{"formula": "MnPSe3", "sg": "C2/m", "xc": "LDA+U", "largest spin moment on one atom [μB]": 4.364, "lab value": "MnPSe3 (R-3): ordered moment = 3.6 μB (for Mn, 1.5 K, neutron powder diffraction)"}
{"formula": "SnGe3O8", "sg": "Cmmm", "xc": "MACE-MPA-0 (machine-learned potential)", "formation energy [eV/atom]": -1.76}
{"formula": "chromium ditelluride (CrTe2)", "case": "2D slab, +0.8% uniaxial strain along a shortest lattice vector", "xc": "PBE", "density of states within about 0.2 eV of the Fermi level [states/eV per atom]": 0.584, "spin polarisation near the Fermi level [%]": 67.42, "largest spin moment on one atom [μB]": 2.691}
{"formula": "PdPt", "sg": "R-3m", "case": "on the lattice of FePd", "xc": "PBEsol", "density of states within about 0.2 eV of the Fermi level [states/eV per atom]": 1.638, "mean Fermi velocity [10⁵ m/s]": 3.865}
{"formula": "Bi4PbSnTe8", "case": "2D slab", "xc": "HSE06@PBE", "remark": "doubtful", "calculated band gap [eV]": 0.36}
{"formula": "Fe6AlBiN2", "sg": "Fm-3m", "xc": "PET-OMat-S (machine-learned potential)", "formation energy [eV/atom]": 0.02}
{"formula": "GaInO3", "sg": "R-3", "case": "+1.6% uniaxial strain along [0001], other dimensions held", "xc": "HSE06+D3(BJ)", "calculated band gap [eV]": 3.32, "lab value": "unstrained GaInO3 (β-Ga2O3 type, C2/m): band gap = 3.3 eV (approximate)"}
{"formula": "MnHgSbO4", "sg": "P4322", "xc": "r2SCAN", "largest spin moment on one atom [μB]": 4.460}
{"formula": "Al2Ga4N3As3", "sg": "P3m1", "case": "-3% biaxial strain in the (0001) plane", "xc": "LDA", "volume [Å³/atom]": 15.4}
{"formula": "TiHf2SiO8", "sg": "I-4m2", "case": "-1.2% uniaxial strain along [110]", "xc": "PBEsol", "lattice constant a [Å]": 6.633, "lattice constant c [Å]": 6.153, "density [g/cm³]": 6.883, "mean distance to the nearest neighbour [Å]": 1.775, "longest distance from Hf to its first shell of neighbours [Å]": 2.332, "mean transverse strain [%]": 0.446}
{"formula": "SnGa2Cd3O8", "sg": "Cm", "case": "+2% biaxial strain in the (100) plane", "xc": "PBE0@PBE", "calculated smallest direct gap [eV]": 2.549}
{"formula": "NaK2Cl3", "sg": "P-3m1", "case": "-1.5% biaxial strain in the (0001) plane", "xc": "PBE", "energy relative to the unstrained cell [meV/atom]": 1.985, "mean in-plane stress, positive in tension [GPa]": -0.481}
{"formula": "4H-SiC", "sg": "P63mc", "case": "started as P63mc", "xc": "SevenNet-l3i5+D3(BJ) (machine-learned potential)", "formation energy [eV/atom]": -0.31, "lab value": "formation enthalpy = -66.6 kJ/mol (4H)"}
{"formula": "B20 NiSi", "sg": "P213", "case": "-1% biaxial strain in the (001) plane", "xc": "LDA", "volume [Å³/atom]": 10.9, "lab value": "unstrained NiSi (Pnma): volume = 12.09 Å³/atom (diffraction)"}
{"formula": "Ba4Ti2MnO10", "sg": "I4/mmm", "xc": "PBE+U", "largest spin moment on one atom [μB]": 3.500}
{"formula": "wurtzite MgTe", "sg": "P63mc", "case": "-1% biaxial strain in the (0001) plane", "xc": "PBEsol", "mean electronic relative permittivity": 5.571, "long-wavelength refractive index (mean over directions)": 2.360, "birefringence (extraordinary less ordinary index)": 0.028}
{"formula": "Ge2SbGaTe5", "sg": "P3m1", "case": "+0.8% biaxial strain in the (0001) plane", "xc": "r2SCAN", "calculated band gap [eV]": 0.00}
{"formula": "Bi2GaTl", "sg": "P-4m2", "xc": "MACE-MPA-0 (machine-learned potential)", "remark": "doubtful", "bulk modulus [GPa]": 34}
{"formula": "Zn3PbMg2Te6", "sg": "P3m1", "xc": "PET-MAD-S 1.6 (machine-learned potential)", "volume [Å³/atom]": 32.8}
{"formula": "Cu3Ni", "sg": "Pmm2", "xc": "PET-OMat-S (machine-learned potential)", "formation energy [eV/atom]": 0.02}
{"formula": "TiHfB2", "sg": "P21/m", "case": "+0.5% biaxial strain in the (001) plane", "xc": "PBE", "longest distance from B to its first shell of neighbours [Å]": 1.862, "strain normal to the (001) plane [%]": -0.255}
{"formula": "WVZr2Se8", "case": "2D slab", "xc": "r2SCAN", "remark": "not the ground state; doubtful", "net magnetic moment [μB/atom]": 0.18}
{"formula": "anatase titanium dioxide", "xc": "HSE06", "calculated band gap [eV]": 3.52, "lab value": "band gap = 3.23 eV (anatase)"}
{"formula": "LiSbO2", "sg": "R-3m", "xc": "PBE", "volume [Å³/atom]": 13.0}
{"formula": "Bi3Sn2Ag3Au7", "sg": "P3m1", "case": "at 6 GPa", "xc": "optB88-vdW", "density of states within about 0.4 eV of the Fermi level [states/eV per atom]": 0.335}
{"formula": "germanium difluoride (GeF2)", "sg": "P42/mnm", "xc": "rev-vdW-DF2", "calculated band gap [eV]": 2.94}
{"formula": "AgSbF2Br2", "sg": "P4mm", "case": "+1% biaxial strain in the (001) plane", "xc": "LDA", "remark": "doubtful: it relaxed to a cell whose proportions differ from the given one's by over 8%", "density of states within about 0.2 eV of the Fermi level [states/eV per atom]": 0.093, "energy relative to the unstrained cell [meV/atom]": 0.922, "mean in-plane stress, positive in tension [GPa]": 0.739}
{"formula": "PtIrSi2", "sg": "Pmn21", "case": "-0.75% uniaxial strain along [010]", "xc": "PET-OMat-S (machine-learned potential)", "volume [Å³/atom]": 14.8}
{"formula": "Bi2LiNaO6", "sg": "R3", "xc": "PBE", "remark": "doubtful", "hole mass (harmonic mean over directions) [m_e]": 5.112}
{"formula": "TiSnSr2O6", "sg": "I4/m", "xc": "SevenNet-0 (machine-learned potential)", "formation energy [eV/atom]": -2.72}
{"formula": "Al2BN3", "sg": "P63mc", "xc": "PBE", "volume [Å³/atom]": 9.1}
{"formula": "α-iron(III) fluoride", "case": "+2.25% shear strain between [11-20] and [1-100]", "xc": "PBEsol", "remark": "doubtful", "hole mass (harmonic mean over directions) [m_e]": 1.329}